Calculated properties

Hf2N2S (P-3m1, No. 164), under 3 GPa pressure by PET-OMAD-S (machine-learned potential) -> mean lattice thermal conductivity at 300 K 17.23 W/(m K), lattice thermal conductivity across the c axis at 300 K 21.48 W/(m K), lattice thermal conductivity along the c axis at 300 K 8.736 W/(m K), mean lattice thermal conductivity at 300 K with a single isotope of each element 17.54 W/(m K)
cubic elpasolite YNaCs2F6 by DFT (PBEsol) (remark: without LO-TO splitting) -> highest zone-center phonon 470 cm⁻¹; vs experiment: highest zone-centre phonon 468 cm⁻¹
PtHfSi (F-43m, No. 216), ε_biax = -1.5% in the (111) plane by PBEsol on HSE06 bands + SOC -> electron mobility at 300 K (mean over directions) 57.38 cm²/(V s), electron mobility at 300 K (in the strained plane, on average) 54.08 cm²/(V s), electron mobility at 300 K (normal to the strained plane) 63.99 cm²/(V s), hole mobility at 300 K (mean over directions) 209.7 cm²/(V s), hole mobility at 300 K (in the strained plane, on average) 261.2 cm²/(V s), hole mobility at 300 K (normal to the strained plane) 106.7 cm²/(V s)
Mg2CaAs2 (P-3m1, No. 164) by r2SCAN+D3(BJ) -> electron effective mass 0.39 electron masses
Li5Sn2 (R-3m) by DFT (PBEsol) -> lattice constant a 4.666 Å, lattice constant c 19.56 Å, density 3.676 g/cm³, mean distance to the nearest neighbour 2.755 Å; vs experiment: a = 4.74, c = 19.83 Å (single crystal, X-ray diffraction), density 3.56 g/cm³
antifluorite Rb2Se (Fm-3m, No. 225) by DFT (r2SCAN) -> calculated band gap 2.21 eV
B3PN2 (Imm2, No. 44) by PBE+D3(BJ) -> electron effective mass 0.31 electron masses
zinc-blende ZnO, +2.4% axial strain in the [110] direction by DFT (PBEsol) -> electron effective mass 0.12 electron masses; vs experiment: unstrained ZnO (wurtzite, P63mc): electron mass 0.24 m_e
RuCuAg2 (P3m1, No. 156) by revPBE -> density of states within about 0.2 eV of the Fermi level 0.797 states/eV per atom, mean Fermi velocity 4.080 10⁵ m/s
TaNbC2 (P4/mmm) by DFT (PBE) -> lowest optical phonon at the zone centre (negative if imaginary) 176.6 cm⁻¹
antifluorite SnMg2, ε_biax = -1.5% in the (001) plane by optB88-vdW -> lowest optical phonon at the zone centre (negative if imaginary) 197.7 cm⁻¹
Sr2NBr (R-3m, No. 166) by DFT (PBEsol) -> formation energy -1.43 eV per atom